Task: estimate the HSE06 hybrid DFT result for MnSr<sub>3</sub>O<sub>4</sub> in Pmn2<sub>1</sub>.
Answer: computed band gap 2.41 eV

Q: What does r2SCAN+rVV10 give for Ni<sub>2</sub>TeS<sub>2</sub> in Pbcn (remark: the magnetic order is undecided)?
A: The maximum on-site magnetic moment is 0.43 μ_B, the net magnetization is 0.00 T, the magnitude of the spin polarization at the Fermi level is 0.00 % and the FM stabilisation energy against the most favourable competing order is -4 meV per magnetic atom.

Q: What does HSE06 hybrid DFT give for chalcopyrite BeSiAs<sub>2</sub> in I-42d?
A: The computed E<sub>g</sub> (direct) is 1.64 eV.

Q: What does r2SCAN meta-GGA give for CdBe2O3 in P42/mnm?
A: The net spin moment is 0.00 μB/atom.

Q: What does r2SCAN meta-GGA give for Y2TiN2 in Pnma?
A: The net spin moment is 0.00 μB/atom.

Task: estimate the r2SCAN+rVV10 result for SiS<sub>2</sub>O<sub>8</sub> in R-3.
Answer: B<sub>0</sub> 41 GPa

Q: What does r2SCAN meta-GGA give for CoTi<sub>4</sub>C<sub>2</sub> in Cmcm?
A: The E<sub>form</sub> is -0.67 eV atom⁻¹.

Task: estimate the r2SCAN meta-GGA result for LiBC in P6<sub>3</sub>/mmc.
Answer: Debye sound velocity 7.89 km/s, maximum sound velocity over all directions 17.58 km/s, lowest elastic wave velocity along any direction 5.11 km/s, polycrystalline acoustic impedance 27.4 MRayl and Cahill minimum thermal conductivity κ<sub>min</sub> at 300 K 1.89 W/m-K

Task: estimate the r2SCAN+rVV10 result for Cr<sub>3</sub>TeSe<sub>2</sub>(010) surface in Cmcm.
Answer: specific surface energy 0.65 J/m^2

Q: What does r2SCAN meta-GGA give for Re<sub>2</sub>Mo<sub>2</sub>H<sub>3</sub> in P-3m1?
A: The mean atomic volume is 9.4 Å3/atom.

Task: estimate the DFT (PBEsol) result for Be<sub>32</sub>V<sub>2</sub>Ta<sub>7</sub>Mg<sub>2</sub>C<sub>26</sub> in P4/mmm.
Answer: shear modulus 204 GPa and E 468 GPa

Q: What does r2SCAN meta-GGA give for the (0001) surface of Co2Pt in P-3m1?
A: The specific surface energy is 1.69 J/m^2.

Q: What does r2SCAN+rVV10 give for Re(NH<sub>3</sub>)<sub>2</sub>O(OH)<sub>2</sub>·2H<sub>2</sub>O in P-1 (remark: the magnetic order is undecided)?
A: The maximum on-site magnetic moment is 1.08 μ_B, the net magnetization is 0.07 T and the FM stabilisation energy against the most favourable competing order is 1 meV per magnetic atom.

Task: estimate the r2SCAN meta-GGA result for MgBa<sub>3</sub>O<sub>4</sub> in P4/nmm.
Answer: mean atomic volume 18.6 Å3/atom

Task: estimate the r2SCAN+rVV10 result for TiAsTe in Immm.
Answer: mean atomic volume 20.0 Å3/atom
As measured, it has a volume of 20.00 Å³/atom (153 K, diffraction).

Q: What does r2SCAN+DMFT at 600 K with a fixed double counting give for C11b Al<sub>2</sub>Fe (double counting: fixed, bands: r2scan, kelvin: 600)?
A: The share of the density of states projected onto magnetic ions at the poorer gap edge in dynamical mean-field theory (0 if there is no gap or a wide band sets it) is 0.00 %.